r2SCAN predicts that cubic VCu<sub>4</sub>Se<sub>4</sub> (space group P-43m) has a net magnetization of 0.00 μB per atom. r²SCAN+rVV10 gives monoclinic TiAlNS<sub>2</sub> (space group C2/m) a ρ of 3.02 g/cm3, an energy relative to the most stable decomposition products of 94 meV per atom and an E<sub>coh</sub> of 5.41 eV per atom. r²SCAN+rVV10 predicts that tetragonal Cu<sub>3</sub>Ge<sub>2</sub>Sb<sub>5</sub> (space group P4/mmm) has an atomic volume of 22.8 Å³/atom. r²SCAN+rVV10 gives tetragonal Be<sub>4</sub>HgSe<sub>5</sub> (space group P-4m2) an atomic volume of 19.1 Å³/atom. r²SCAN+rVV10 gives PtSc2S4 (space group P-1) an atomic volume of 20.4 Å³/atom. r2SCAN gives Ba2SmMgN3 (space group Pnma) an atomic volume of 19.1 Å³/atom. r²SCAN+U gives MnZrO3 (space group Pnma) a ΔE<sub>f</sub> of -3.03 eV per atom. r2SCAN predicts that tetragonal Ti<sub>5</sub>Mn<sub>3</sub>N<sub>5</sub> (space group P4/mmm) has a ΔE<sub>f</sub> of -1.45 eV per atom. r2SCAN predicts that Sc3Sn4B (space group P-1) has a ΔE<sub>f</sub> of -0.55 eV per atom. r2SCAN predicts that Co3GaC (space group Pm-3m) has a compression modulus of 220 GPa. r2SCAN predicts that rhombohedral Mn<sub>6</sub>Nb<sub>2</sub>Ti<sub>4</sub>Ge (space group R-3m) has a ΔE<sub>f</sub> of -0.18 eV per atom. r2SCAN predicts that Sr2Co2ScN3 (space group P2/m) has an atomic volume of 16.1 Å³/atom. r²SCAN+rVV10 gives the (10-10) surface of hexagonal HfSr<sub>2</sub>S<sub>3</sub> (space group P6<sub>3</sub>/mmc) a workfunction of 2.40 eV. r2SCAN predicts that CaMgBe4P4 (space group I-4m2) has a ρ of 2.34 g/cm3, an energy relative to the most stable decomposition products of 73 meV per atom and an E<sub>coh</sub> of 3.90 eV per atom. r2SCAN gives Mn4Ir3Ga (space group Pmmm) a largest atom-resolved magnetic moment of 3.70 μ_B, a saturation magnetization of 0.05 T, a modulus of the electron spin polarization P(E<sub>F</sub>) of 45 % and a magnetic energy difference ΔE = E<sub>other</sub> − E<sub>FM</sub> (lowest-energy other order) of -173 meV per magnetic atom. r2SCAN gives tetragonal CuFe (space group P4/mmm) a ΔE<sub>f</sub> of 0.13 eV per atom. Experimentally, CuFe (alloy, Fm-3m) has a formation enthalpy of 25.99 kJ/mol (DSC heat of decomposition into Fe and Cu). r2SCAN predicts that the (10-14) surface of rhombohedral Sn<sub>2</sub>Al<sub>3</sub>Nb<sub>15</sub> (space group R-3) has a workfunction of 3.88 eV. r2SCAN gives LiCr4AlC2 (space group Pmma) a ρ of 4.76 g/cm3, an energy relative to the most stable decomposition products of 120 meV per atom, an E<sub>coh</sub> of 4.27 eV per atom and a DOS(E<sub>F</sub>) of 0.38 per eV per atom. r²SCAN+U gives Cu5MnFe4In10O25 (space group Amm2) a shear modulus of 46 GPa and a Young's modulus E of 127 GPa. r2SCAN gives tetragonal Cr<sub>4</sub>Mg<sub>2</sub>ScLiSi<sub>4</sub> (space group P4mm) a largest atom-resolved magnetic moment of 2.76 μ_B, a saturation magnetization of 0.00 T, a modulus of the electron spin polarization P(E<sub>F</sub>) of 0.00 % and a magnetic energy difference ΔE = E<sub>other</sub> − E<sub>FM</sub> (lowest-energy other order) of -182 meV per magnetic atom. r2SCAN gives tetragonal SnZn<sub>2</sub>Zr<sub>2</sub> (space group P4/m) a ρ of 7.45 g/cm3, an energy relative to the most stable decomposition products of 142 meV per atom, an E<sub>coh</sub> of 3.86 eV per atom and a DOS(E<sub>F</sub>) of 0.62 per eV per atom. r2SCAN predicts that rhombohedral V<sub>3</sub>Ti<sub>4</sub>LiN<sub>8</sub> (space group R-3m) has a ρ of 5.26 g/cm3, an energy relative to the most stable decomposition products of 34 meV per atom, an E<sub>coh</sub> of 6.13 eV per atom and a DOS(E<sub>F</sub>) of 0.23 per eV per atom. r2SCAN predicts that tetragonal PbHgSr<sub>2</sub> (space group P4/mmm) has a compression modulus of 32 GPa. r2SCAN gives orthorhombic In<sub>3</sub>AgCu<sub>2</sub> (space group Pmma) a net magnetization of 0.00 μB per atom.